Computed values

| formula | symmetry | case | expt. | theory | remark | result |
|---|---|---|---|---|---|---|
| TiSi | - | (100) film, about 11 Å thick, with Zr for the outermost Ti | - | PBE | doubtful | DOS near EF (about ±0.2 eV) 0.593 states/eV per atom |
| Ga4Al3Sb7 | Cm | neutral Sb vacancy (site 2 of 7), 42-atom cell, from the pure elements | - | LDA | doubtful | E_f 3.08 eV |
| ZnCdO2 | P4/mmm | - | - | SevenNet-l3i5 (machine-learned potential) | - | V/N 12.2 A^3/atom |
| alpha-Ga4GeO8 | - | Zn_Ga (6-fold site), substituted fraction x = 1/8 | - | MACE-MPA-0 (machine-learned potential) | - | substitutional energy 2.62 eV |
| GeSiO4 | P-421m | (100) surface, 6.5 Å film | - | MACE-MPA-0 (machine-learned potential) | - | surface energy σ 0.96 J/m² |
| Bi2O2Se | I4/mmm | (100) surface, 3.9 Å film | - | PW91 | doubtful: it includes the strain energy of another functional's geometry | surface energy σ 0.32 J/m² |
| rock-salt ZnO | Fm-3m | (001) surface, 4.3 Å film | ZnO (P63mc): electron affinity = 4.3 eV | MS2 | - | electron affinity χ 4.36 eV |
| Cu3TeS3Cl | Cm | neutral V_Cu (site 1 of 2), (11-20) biaxial strain ε = +0.5%, 32-atom cell, relative to the pure elements | - | PET-MAD-S 1.6 (machine-learned potential) | - | E_f 0.53 eV |
| GeSi5C6 | P3m1 | neutral C vacancy (site 1 of 6), 48-atom cell, from the pure elements | - | PBEsol | - | E_f 2.30 eV |
| NbWS2Te2 | P3m1 | Bi_Te (next to 3 Nb), 12.5% Bi doping | - | PBE+D3(BJ) | - | DOS near EF (about ±0.4 eV) 0.396 states/eV per atom |
| LaThRu6B4 | P6/mmm | - | - | PET-MAD-S 1.6 (machine-learned potential) | - | Voigt–Reuss–Hill shear modulus 111.3 GPa; Young's modulus (Voigt–Reuss–Hill average) 283.3 GPa; elastic stiffness coefficient c11 372.8 GPa; elastic stiffness coefficient c12 169.7 GPa; elastic stiffness coefficient c13 90.81 GPa; elastic stiffness coefficient c33 424.0 GPa |
| Ge2TeSe | Pmc21 | sheet, 3 layers | - | PBE0@PBE | doubtful | electron affinity χ 3.17 eV |
| (11-20) CdSiP2 surface | R3m | 7.8 Å thick layer | - | PBEsol | - | surface energy σ 0.36 J/m² |
| (11-20) Ga2AlPAs2 surface | P3m1 | 8.0 Å thick layer | - | PBE | - | electron affinity χ 4.04 eV |
| TiSnSe4 | C2/m | - | - | PBE+D3(BJ) | - | a 13.33 Å; lattice constant b 3.631 Å; length of lattice vector c 6.621 Å; calculated density 5.737 g/cm³; ⟨dNN⟩ 2.598 Å; lattice parameter β (conventional cell) 119.4 deg |
| Li3AlGa2S6 | C2 | sheet, layer count 2 | - | PBE+D3(BJ) | - | energy of cleavage 0.36 J/m² |
| ScSbSeTe2 | R3m | sheet, 1-layer-thick film | - | PBE | doubtful | electron affinity χ 3.28 eV |
| InGaSe2 | R3m | sheet, 1 layer | - | PBE+D3 | doubtful: it includes the strain energy of another functional's geometry | heat of formation -0.48 eV/atom |
| (001) B20 MnSi surface | - | 8.9 Å thick layer | - | r2SCAN+rVV10 | - | DOS near EF (about ±0.2 eV) 0.564 states/eV per atom; DOS spin polarization near EF 9.19 %; maximum local spin moment 3.210 μ_B |
| YSc5In2N8 | R3m | Si substituting for N (site 7 of 8), 1 in 24 | - | HSE03 | - | calculated largest gap near EF 0.522 eV; calculated E_LUMO − E_HOMO 0.522 eV; net spin magnetic moment per cell 1 μ_B; maximum local spin moment 0.185 μ_B |
| (001) rock salt BaS surface | - | 16.1 Å thick layer | - | PBE | - | ⟨dNN⟩ 3.157 Å; slab thickness between the outermost nuclei 12.75 Å; shortest interatomic contact 3.134 Å |
| (110) MgZnO2 surface | P4/mmm | 8.5 Å thick layer | - | PBEsol | - | surface energy σ 0.86 J/m² |
| LiAlSn2O6 | R3 | - | - | PBEsol | - | a 5.195 Å; length of lattice vector c 13.61 Å |
| SnSb2Te4 | R-3m | - | volume = 31.94 Å³/atom (diffraction) | LDA | - | V/N 31.2 A^3/atom |
| K2ClI | R-3m | - | - | PET-MAD-S 1.6 (machine-learned potential) | - | V/N 37.1 A^3/atom |
| InGa5PSb5 | Pmm2 | Si_Ga (site 1 of 5), 10% Si doping | - | PBEsol | - | a 4.285 Å; lattice constant b 4.349 Å; length of lattice vector c 17.93 Å; average nearest-neighbor distance at the 4-coordinate dopant site 2.472 Å; relative change in volume per atom -0.467 % |
| PtS2 | P-3m1 | sheet, 4 layers | PtS2 (1T layered, P-3m1): band gap = 1.03 eV (few layers, film, 3.8 nm, 77 K, STS) | PBEsol | - | calculated Eg 0.36 eV |
| V2SnGeH2 | Pmm2 | - | - | PBEsol | - | calculated density 7.213 g/cm³; ⟨dNN⟩ 2.091 Å; mean separation ⟨d⟩ between tin and its 12 closest neighbors 2.665 Å; mean separation ⟨d⟩ between germanium and its 12 closest neighbors 2.625 Å |
| (010) KCO2 surface | Pbam | 11.1 Å thick layer | - | PBEsol | - | workfunction 3.94 eV |
| TiFeSb | - | (110) film, thickness ~8 Å, Zn replacing the outermost Ti atoms | - | LDA | - | DOS near EF (about ±0.2 eV) 0.955 states/eV per atom; DOS spin polarization near EF -22.66 %; maximum local spin moment 0.726 μ_B |
| (010) HfTiSe4 surface | Pc | 19.4 Å thick layer | - | PBEsol | - | electron affinity χ 5.44 eV |
| Mo | R-3m | - | Mo (Im-3m): volume = 15.59 Å³/atom (diffraction) | MACE-MPA-0 (machine-learned potential) | - | V/N 15.6 A^3/atom |